{"formula": "Mg2GeO4", "sg": "Imma, no. 74", "case": "Ti atom occupying a Ge lattice site (Ti_Ge), 1 in every 4 substituted", "measured": "Mg2GeO4 (spinel, Fd-3m): optical gap = 5.1 eV (film, spectroscopic ellipsometry)", "xc": "HISS", "calculated largest E_g near the Fermi energy [eV]": 5.630, "calculated energy separation between the highest filled and lowest empty states [eV]": 5.630}
{"formula": "MgLuAlO4", "sg": "R3m, no. 160", "xc": "WC", "calculated largest E_g near the Fermi energy [eV]": 3.680, "calculated energy separation between the highest filled and lowest empty states [eV]": 3.680}
{"formula": "CuBSSe", "sg": "I2_12_12_1, no. 24", "xc": "MS1", "calculated largest E_g near the Fermi energy [eV]": 1.910, "calculated energy separation between the highest filled and lowest empty states [eV]": 1.910}
{"formula": "2H-MoTe2", "measured": "band gap = 0.83 eV (2H hexagonal)", "xc": "DFT-LDA", "calculated largest E_g near the Fermi energy [eV]": 0.551, "calculated energy separation between the highest filled and lowest empty states [eV]": 0.551}
{"formula": "Ba4SbTe2Cl", "sg": "I4/mmm, no. 139", "xc": "HISS", "calculated largest E_g near the Fermi energy [eV]": 1.340, "calculated energy separation between the highest filled and lowest empty states [eV]": 1.340}
{"formula": "ZrS3", "sg": "P2_1/m, no. 11", "case": "Fe atom occupying a S lattice site (Fe_S) (site 1 of 3), doped with 2.78% iron", "measured": "undoped ZrS3 (P21/m): band gap = 2.0 eV (roughly, at an unstated temperature)", "xc": "CAM-B3LYP", "remark": "doubtful: the k-mesh, or the interpolation on it, may be too coarse", "calculated largest E_g near the Fermi energy [eV]": 4.137, "calculated energy separation between the highest filled and lowest empty states [eV]": 4.137}
{"formula": "Pb3O4", "sg": "Pbam, no. 55", "case": "Se atom occupying a Pb lattice site (Se_Pb) (site 1 of 2), 1 in every 12 substituted", "measured": "undoped Pb3O4 (red lead, P42/mbc): band gap = 2.14 eV", "xc": "HSE06 hybrid DFT", "calculated largest E_g near the Fermi energy [eV]": 2.132, "calculated energy separation between the highest filled and lowest empty states [eV]": 2.132}
{"formula": "NaLi2LaP2", "sg": "P-3m1", "case": "Pd substituting for Li, 1 in 18", "xc": "SCAN+rVV10", "calculated largest E_g near the Fermi energy [eV]": 0.898, "calculated energy separation between the highest filled and lowest empty states [eV]": 0.000}
{"formula": "Sr3TiO5", "sg": "I4/mcm, no. 140", "case": "Na atom occupying a Sr lattice site (Na_Sr) (10-fold site), 1 in every 12 substituted", "xc": "HSE06 hybrid DFT", "calculated largest E_g near the Fermi energy [eV]": 4.663, "calculated energy separation between the highest filled and lowest empty states [eV]": 0.000, "total spin magnetic moment of the cell [μ_B]": 1, "highest spin moment of any atom [μ_B]": 0.260}
{"formula": "TlIn5S6", "sg": "P21/m", "xc": "DD-RSH-CAM", "calculated largest E_g near the Fermi energy [eV]": 1.865, "calculated energy separation between the highest filled and lowest empty states [eV]": 1.865}
{"formula": "PtN2", "sg": "Pa-3", "xc": "r2SCAN meta-GGA", "calculated largest E_g near the Fermi energy [eV]": 1.658, "calculated energy separation between the highest filled and lowest empty states [eV]": 1.658}
{"formula": "InGa4Al3As8", "sg": "Pm, no. 6", "xc": "M06-SX", "calculated largest E_g near the Fermi energy [eV]": 1.722, "calculated energy separation between the highest filled and lowest empty states [eV]": 1.722}
{"formula": "FrNiBr3", "sg": "P6_3/mmc, no. 194", "case": "neutral antisite Ni on the Br sublattice (Ni_Br), supercell of 30 atoms", "xc": "HSE03", "remark": "doubtful", "calculated largest E_g near the Fermi energy [eV]": 1.456}
{"formula": "Cd3HgZn2Te6", "sg": "P1, no. 1", "case": "neutral Te vacancy (V_Te) (site 6 of 6), supercell of 36 atoms", "xc": "DD-PBE0", "calculated largest E_g near the Fermi energy [eV]": 1.408, "calculated energy separation between the highest filled and lowest empty states [eV]": 1.408}
{"formula": "Sr2SnO4", "sg": "P4_2/ncm, no. 138", "case": "Ca atom occupying a Sr lattice site (Ca_Sr), 1 in every 8 substituted", "measured": "undoped Sr2SnO4 (Cmce): optical gap = 4.6 eV (roughly, at an unstated temperature, by optical absorption)", "xc": "evGW@r²SCAN", "calculated largest E_g near the Fermi energy [eV]": 5.458, "calculated energy separation between the highest filled and lowest empty states [eV]": 5.458}
{"formula": "ordered Sn0.125Ge0.25Si0.625", "sg": "P-42m, no. 111", "case": "neutral Sn self-interstitial (Sn_i), supercell of 32 atoms", "xc": "HSE06 hybrid DFT", "calculated largest E_g near the Fermi energy [eV]": 0.547, "calculated energy separation between the highest filled and lowest empty states [eV]": 0.000}
{"formula": "SnB2TiO6", "sg": "R-3", "case": "neutral O interstitial, 40-atom cell", "xc": "r²SCAN+rVV10", "calculated largest E_g near the Fermi energy [eV]": 2.073, "calculated energy separation between the highest filled and lowest empty states [eV]": 2.073}
{"formula": "Cs2ZrBr5I", "sg": "I4mm, no. 107", "xc": "HSE06 hybrid DFT", "calculated largest E_g near the Fermi energy [eV]": 3.341, "calculated energy separation between the highest filled and lowest empty states [eV]": 3.341}
{"formula": "α-Si3N4", "case": "Sn atom occupying a Si lattice site (Sn_Si) (site 2 of 2), 1 in every 12 substituted", "measured": "undoped Si3N4 (P31c): optical gap = 5.6 eV (powder, diffuse reflectance edge)", "xc": "DD-RSH-CAM", "calculated largest E_g near the Fermi energy [eV]": 6.514, "calculated energy separation between the highest filled and lowest empty states [eV]": 6.514}
{"formula": "ordered Hf0.75Zr0.25O2", "sg": "P-42m, no. 111", "xc": "HSE06 hybrid DFT", "calculated largest E_g near the Fermi energy [eV]": 6.150, "calculated energy separation between the highest filled and lowest empty states [eV]": 6.150}
{"formula": "KBa2BiO5", "sg": "Immm", "case": "S substituting for O (next to 1 Bi), 1 in 20", "xc": "DD-RSH-CAM", "calculated largest E_g near the Fermi energy [eV]": 4.022, "calculated energy separation between the highest filled and lowest empty states [eV]": 4.022}
{"formula": "Li2BeSiSe4", "sg": "I-4, no. 82", "case": "Zn atom occupying a Li lattice site (Zn_Li) (site 1 of 2), doped with 25% zinc", "xc": "optB86b-vdW", "calculated largest E_g near the Fermi energy [eV]": 2.285, "calculated energy separation between the highest filled and lowest empty states [eV]": 0.000}
{"formula": "scheelite LuPO4", "case": "neutral Li interstitial defect (Li_i), supercell of 24 atoms", "measured": "undoped LuPO4 (I41/amd): optical gap = 8.6 eV (host exciton creation energy)", "xc": "DD-RSH-CAM", "calculated largest E_g near the Fermi energy [eV]": 8.448, "calculated energy separation between the highest filled and lowest empty states [eV]": 0.936, "total spin magnetic moment of the cell [μ_B]": 1, "highest spin moment of any atom [μ_B]": 0.164}
{"formula": "delafossite CuAlO2", "sg": "R-3m", "case": "Fe substituting for Cu, 14.3% Fe", "xc": "r2SCAN meta-GGA", "remark": "doubtful: the run may have ended in a false, metastable or unconverged electronic or spin state", "calculated largest E_g near the Fermi energy [eV]": 0.912, "calculated energy separation between the highest filled and lowest empty states [eV]": 0.000}
{"formula": "HfSn2SiO8", "sg": "Immm, no. 71", "case": "neutral Sn vacancy (V_Sn), supercell of 24 atoms", "xc": "GGA-PBEsol", "remark": "doubtful: the moment doesn't fit the electron count, so bands are partly filled on this k-mesh", "calculated largest E_g near the Fermi energy [eV]": 2.158, "calculated energy separation between the highest filled and lowest empty states [eV]": 0.000}
{"formula": "ordered Sn0.5Ge0.5Te", "sg": "Cm, no. 8", "xc": "HSE06 hybrid DFT", "calculated largest E_g near the Fermi energy [eV]": 0.515, "calculated energy separation between the highest filled and lowest empty states [eV]": 0.515}
{"formula": "In3Ga5As7Sb", "sg": "P1, no. 1", "xc": "HSE06 hybrid DFT", "calculated largest E_g near the Fermi energy [eV]": 0.313, "calculated energy separation between the highest filled and lowest empty states [eV]": 0.313}
{"formula": "WMoSSe3", "sg": "Pmm2", "case": "Cl substituting for S, 1 in 8", "xc": "evGW0@r²SCAN", "remark": "doubtful", "calculated largest E_g near the Fermi energy [eV]": 0.568, "calculated energy separation between the highest filled and lowest empty states [eV]": 0.568}
{"formula": "Sr3Ti2SnO9", "sg": "P-3m1", "case": "neutral Ti-on-Sr antisite (site 1 of 2), 30-atom cell", "xc": "DD-r²SCANH", "remark": "doubtful: the cell's symmetry or starting geometry may have kept it from a lower structure", "calculated largest E_g near the Fermi energy [eV]": 2.526}
{"formula": "orthorhombic perovskite SrHfO3", "sg": "Pnma, no. 62", "measured": "SrHfO3 (Pnma): band gap = 6.1 eV (film, spectroscopic ellipsometry)", "xc": "evGW0@r²SCAN", "calculated largest E_g near the Fermi energy [eV]": 6.163, "calculated energy separation between the highest filled and lowest empty states [eV]": 6.163}
{"formula": "YCuS2", "sg": "P21/c", "case": "Ba substituting for Y, 1 in 8", "xc": "HSE06 hybrid DFT", "calculated largest E_g near the Fermi energy [eV]": 2.328, "calculated energy separation between the highest filled and lowest empty states [eV]": 0.000}
{"formula": "ordered CdS0.75Te0.25", "sg": "P-4m2, no. 115", "case": "neutral Cd vacancy (V_Cd) (next to 2 S and 2 Te), supercell of 32 atoms", "xc": "HISS", "remark": "doubtful: the moment doesn't fit the electron count, so bands are partly filled on this k-mesh", "calculated largest E_g near the Fermi energy [eV]": 1.509, "calculated energy separation between the highest filled and lowest empty states [eV]": 0.000, "total spin magnetic moment of the cell [μ_B]": 1, "highest spin moment of any atom [μ_B]": 0.270}